DFT results

At the MS-PBEl level, AgCuGa2Se4 in I-4 shows an average volume per atom of 23.7 Å^3/atom. At the PBEsol level, Bi2Sb2SeTe5 in Imm2 shows an average volume per atom of 30.6 Å^3/atom. According to MACE-MPA-0 (machine-learned potential), Ta₄AuSiC₂ in P-6m2, #187 has an average volume per atom of 14.3 Å^3/atom. At the HSE06 level, Pb₅S₂SeTe₂ in C2/m, #12 shows an average volume per atom of 30.2 Å^3/atom. According to LDA, GaSi₃C₃N in Pm, #6 has an average volume per atom of 10.4 Å^3/atom. According to r2SCAN+D3(BJ)-ATM, Be3N2 in P63/mmc has an average volume per atom of 6.7 Å^3/atom. Experiment gives Be3N2 (Ia-3) a volume of 6.75 Å³/atom (diffraction). According to PBEsol, Cs₄K₄TeSe₃ in I4mm, #107 has an average volume per atom of 40.1 Å^3/atom. According to PBEsol, V4Pd3 in P6/mmm has an average volume per atom of 14.1 Å^3/atom. According to HSE06, Fe₃Co₃Pt₂ in Fmmm, #69 (remark: doubtful: it relaxed to a cell whose proportions differ from the given one's by over 8%) has an average volume per atom of 13.3 Å^3/atom. At the Stillinger-Weber (force field) level, HgZnTe₂ in Pmn2₁, #31 shows an average volume per atom of 30.9 Å^3/atom. At the HSE06 level, Pd₈BiP₃ in Cm, #8 shows an average volume per atom of 15.9 Å^3/atom. According to r²SCAN, Cs3RbBr4F4 in Amm2 has an average volume per atom of 30.0 Å^3/atom. According to r²SCAN, La₂Pt₃ZnSn₄ in P-4m2, #115 has an average volume per atom of 22.8 Å^3/atom. According to PBEsol, AgCu2Al3In in Amm2 has an average volume per atom of 15.8 Å^3/atom. According to r²SCAN, K₂RbAg₃O₆ in P2/m, #10 has an average volume per atom of 16.3 Å^3/atom. At the PET-OMat-S (machine-learned potential) level, CrNiRh₂ in P4/mmm, #123 shows an average volume per atom of 12.9 Å^3/atom.